Crystal, Symmetry, System, Method, Remark, Volume [A^3/atom], experimental value
LaSb5O12, R-3m, -1.2% (0001) biaxial strain, CHGNet 0.3.0+D3(BJ) (machine-learned potential), -, 13.8, "unstrained LaSb5O12 (R-3m): volume = 13.96 Å³/atom (293 K, diffraction)"
CoSb3, Im-3, +1.5% strain applied along the [111] axis, DFT-PBE, -, 23.8, unstrained CoSb3 (Im-3): volume = 23.69 Å³/atom (diffraction)
BaLaAuSi3, Amm2, -, PET-MAD-S 1.6 (machine-learned potential), -, 24.1, -
CsCl-type CsI, Pm-3m, at 2 GPa, PBEsol+D3(BJ), -, 38.7, CsI (Pm-3m) at ambient pressure: volume = 47.62 Å³/atom (diffraction)
Fe4Co3Pd, P4/mmm, P4/mmm atomic arrangement with 33% mixed pairs, MACE-MPA-0 (machine-learned potential), -, 12.3, -
ordered SnS1.75Se0.25, P3m1, -1.2% (0001) biaxial strain, PBE+D3(BJ), -, 22.6, -
413 MAX phase Ti4AlN3, -, +1.6% (0001) biaxial strain, CHGNet 0.3.0 (machine-learned potential), -, 11.6, unstrained Ti4AlN3 (P63/mmc): volume = 11.33 Å³/atom (diffraction)
NbReTe4, P-6m2, -, r2SCAN+rVV10, -, 26.6, -
TaVB2, R-3m, -, PET-OMat-S (machine-learned potential), -, 11.0, -
Mn2FeNi, P4mm, +3% strain applied along the [100] axis, MEAM (force field), -, 12.1, -
Sc3TiO6, P-62m, -, DFT-PBEsol, -, 13.9, -
wurtzite Si0.5Ge0.5, P63mc, -, SCAN, -, 21.3, -
ReMoO6, P4/mnc, -, MACE-MPA-0 (machine-learned potential), "doubtful: the cells may differ in a second way, such as a distortion that only some of them made, so their differences needn't come from the stated change", 14.0, -
Zn2PbGeO6, R3, -, MACE-MPA-0 (machine-learned potential), -, 11.4, -
η2-AlCu, C2/m, +3% uniaxial strain along [001], DFT (LDA), -, 13.5, unstrained AlCu (C2/m): volume = 14.03 Å³/atom (diffraction)
AlNO4, P3221, -, SevenNet-l3i5 (machine-learned potential), -, 10.7, -